DFT results

formula & space group & system & lab value & functional & remark & average volume per atom [Å3/atom] \\
\hline
2H-WSSe & P63mc & - & - & PBE+D3(BJ) & - & 18.6 \\
ordered Ga0.75Al0.25N & No. 215 & (001)-plane biaxial strain: -1% & - & r2SCAN+D3(BJ) & - & 11.2 \\
MoSSe & No. 187 & (0001)-plane biaxial strain: +0.75% & - & PBE+D3(BJ) & - & 18.6 \\
wurtzite gallium antimonide & - & - & - & MACE-MPA-0+D3(BJ) (machine-learned potential) & - & 28.6 \\
GeTiSe4 & No. 65 & - & - & SevenNet-0 (machine-learned potential) & - & 24.1 \\
RuAs4 & No. 14 & (100)-plane biaxial strain: -2% & - & DFT-PBE & - & 18.9 \\
ZnCd2S3 & No. 119 & - & - & PET-MAD-S 1.6 (machine-learned potential) & - & 23.3 \\
In2Cu3ScO6 & No. 12 & +0.5% uniaxial strain parallel to [010] & - & SevenNet-l3i5 (machine-learned potential) & - & 13.8 \\
orthorhombic lanthanum titanium trioxide & - & - & volume = 12.52 Å³/atom (diffraction) & DFT-PBE & - & 12.5 \\
B2 cesium bromide & - & - & - & WC & - & 37.6 \\
Ba2TiSnO6 & P4mm & - & - & rigid-ion Morse (force field) & doubtful & 13.4 \\
ordered PbSe0.75Te0.25 & No. 12 & (100)-plane biaxial strain: +0.75% & - & DFT-PBEsol & - & 29.8 \\
W2Se3S & Cm & -1.5% biaxial strain in the (100) plane & - & GFN1-xTB (tight binding) & - & 17.8 \\
FeNaKF4 & No. 107 & - & - & DFT-r2SCAN & - & 14.8 \\
AlBN2 & No. 156 & pressurized to 8 GPa & - & rev-vdW-DF2 & - & 7.6 \\
TiTaNbC3 & P-3m1 & P-3m1 order with 33% unlike pairs & - & DFT-PBEsol & - & 10.6 \\